First-principles data

Q: What does PET-OMat-S (machine-learned potential) give for cubic La₂TiVO₆ in Fm3̄m?
A: The shear modulus (Hill average) is 61.59 GPa, the Young's modulus (Hill average) is 165.6 GPa, the elastic constant C11 is 318.5 GPa, the elastic constant C12 is 106.3 GPa, the elastic constant C44 is 42.10 GPa and the Poisson's ratio (Hill average) is 0.344.

Q: What does PET-OMat-S (machine-learned potential) give for cubic tantalum(III) nitride (TaN) in Fm3̄m (constrained to the ZrN lattice)?
A: The shear modulus (Hill average) is 54.18 GPa, the Young's modulus (Hill average) is 149.9 GPa, the elastic constant C11 is 353.2 GPa, the elastic constant C12 is 143.9 GPa, the elastic constant C44 is 33.72 GPa and the Poisson's ratio (Hill average) is 0.383.
In the lab, unstrained TaN (hcp) shows a Young's modulus of 575.6 GPa.

Q: What does PBE give for α-germanium(II) telluride?
A: The shear modulus (Hill average) is 23.88 GPa, the Young's modulus (Hill average) is 57.72 GPa, the elastic constant C11 is 88.05 GPa, the elastic constant C12 is 18.01 GPa and the elastic constant C13 is 18.59 GPa.
Experiment gives it a shear modulus of 23.4 GPa (ultrasonic pulse-echo time of flight) and a Young's modulus of 50.9 GPa (resonant ultrasound spectroscopy at room temperature).

Q: What does PET-OMat-S (machine-learned potential) give for tetragonal Fe₃Pt₂Mn in P4/mmm?
A: The shear modulus (Hill average) is 117.9 GPa, the Young's modulus (Hill average) is 302.0 GPa, the elastic constant C11 is 461.4 GPa, the elastic constant C12 is 116.6 GPa, the elastic constant C13 is 152.1 GPa and the elastic constant C33 is 317.7 GPa.

Q: What does rVV10 give for 4H-cadmium diiodide in P6₃mc?
A: The shear modulus (Hill average) is 8.87 GPa, the Young's modulus (Hill average) is 23.24 GPa and the energy relative to the R-3m structure is 0.01 meV/atom.
As measured, CdI2 (CdI2 type, P-3m1) has a shear modulus of 8.51 GPa (298 K, Hill average of single-crystal elastic constants, Brillouin scattering).

Q: What does MACE-MPA-0 (machine-learned potential) give for tetragonal Sn₂GeSiO₈ in I4̄?
A: The shear modulus (Hill average) is 48.80 GPa, the Young's modulus (Hill average) is 134.9 GPa, the elastic constant C11 is 358.8 GPa, the elastic constant C12 is 202.7 GPa, the elastic constant C13 is 131.8 GPa and the elastic constant C33 is 196.8 GPa.

Task: estimate the PET-OMat-S+D3(BJ) (machine-learned potential) result for triclinic Ga₁₂P₆As₃BiSb₂ in P1.
Answer: shear modulus (Hill average) 36.61 GPa, Young's modulus (Hill average) 92.45 GPa, Poisson's ratio (Hill average) 0.263, longitudinal speed of sound in a polycrystal 4.729 km/s, transverse speed of sound in a polycrystal 2.682 km/s and elastic Debye temperature 311.7 K

Q: What does PET-MAD-S 1.6+D3(BJ) (machine-learned potential) give for Janus SnSSe in P3m1?
A: The shear modulus (Hill average) is 20.32 GPa, the Young's modulus (Hill average) is 51.72 GPa, the elastic constant C11 is 116.8 GPa, the elastic constant C12 is 42.33 GPa, the elastic constant C13 is 14.35 GPa and the elastic constant C33 is 35.16 GPa.